First-principles data

PbHg3Te4 in R3m, rhombohedral was studied in DFT (PBEsol), where its volume equals 37.2 Å³/atom.
fcc Ar (at 6 gigapascals) was studied in HSE06+D3, where its volume equals 25.2 Å³/atom.
Within r²SCAN+D3(BJ), ordered ZrSnS3.5Se0.5 in P3m1, trigonal is found to have a volume of 23.3 Å³/atom.
Within DFT (PBEsol), KHf2PbO6 in C2/c is found to have a volume of 17.4 Å³/atom.
Within hybrid DFT (HSE06), B-Ta2O5 in C2/c, monoclinic (+0.5% equibiaxial strain in (001)) is found to have a volume of 12.1 Å³/atom. As measured, unstrained Ta2O5 (Pmmm) has a volume of 12.73 Å³/atom (diffraction).
Within DFT (r2SCAN), Ti10ON in P-1, triclinic is found to have a volume of 15.0 Å³/atom.
H4Pb2CuO4I2 in P4mm, tetragonal was studied in DFT (PBEsol), where its volume equals 16.9 Å³/atom.
Within PET-OMat-S (machine-learned potential), RuPt2NiAl4 in Cmmm (+1% biaxial strain in the (010) plane) is found to have a volume of 13.7 Å³/atom.